- CoHo2BaO5 [Pnma]: r²SCAN+U volume per atom 13.6 Å³ per atom [measured: volume = 13.75 Å³/atom (diffraction)]
- K5RbF6 [C2/m]: DFT-r2SCAN volume per atom 19.4 Å³ per atom
- SnRb2I2Br4 [I4/m]: r²SCAN+rVV10 volume per atom 36.1 Å³ per atom
- InCrRh2 [I4/mmm]: DFT-r2SCAN volume per atom 15.2 Å³ per atom
- InAg2Sr2 [P4/mbm]: DFT-r2SCAN volume per atom 28.8 Å³ per atom
- MnWTa2 [Pmma]: DFT-r2SCAN volume per atom 15.6 Å³ per atom
- LaNiP2 [I-4m2]: DFT-r2SCAN volume per atom 18.4 Å³ per atom
- Cd2SrRb3Br9 [P-3m1]: r²SCAN+rVV10 volume per atom 35.2 Å³ per atom